{"formula": "scheelite-type YVO₄", "sg": "I4₁/a", "xc": "PBE+U", "calculated E_g^dir [eV]": 3.084, "lab value": "YVO4 (zircon, I41/amd): band gap = 3.8 eV (single crystal, optical absorption and reflectance)"}